With PW91, we obtain for Sc2GaAlO6 (P-6m2) a reciprocal of the direction-averaged inverse hole effective mass of 1.214 m₀.
With revPBE, we obtain for the Sc-Cd compound ScCd2 (I41/amd) a computed band gap of 0.0 eV.
With MS2, we obtain for GaS (gallium sulfide) (R3m) an electron effective mass of 0.45 m₀.
With DFT (LDA), we obtain for CsAg4Se3 (cesium silver selenide) (P4/mmm) a ΔE_f of -0.3 eV per atom.
Calculations on ScTaO4 (scandium tantalum oxide) (P-4m2) with DFT-PBEsol yield a reciprocal of the direction-averaged inverse hole effective mass of 1.197 m₀.
With DFT-PBE, we obtain for β-Si3N4 (P63/m) a lowest zone-centre optic mode frequency (negative when imaginary) of 176.3 cm-1 and a one-third of the trace of the high-frequency dielectric tensor of 4.272. In the lab, it shows an electronic permittivity of 4.
With DFT-r2SCAN, we obtain for Ge2 Sb2 Se2 Te3 (Cm) (+0.5% [100] uniaxial strain) a cell volume per atom of 31 Å³ per atom.
With DFT-PBEsol, we obtain for the Cu-Ag-Ga-Sn compound Cu4Ag2GaSn (Amm2) (+2% biaxial strain in (010), no Poisson relaxation) an electronic density of states near the Fermi level (within about 0.2 eV) of 0.273 states/eV per atom, an E_strain of 9.039 meV atom⁻¹ and an average in-plane normal stress (+ tensile, − compressive) of 4.756 GPa.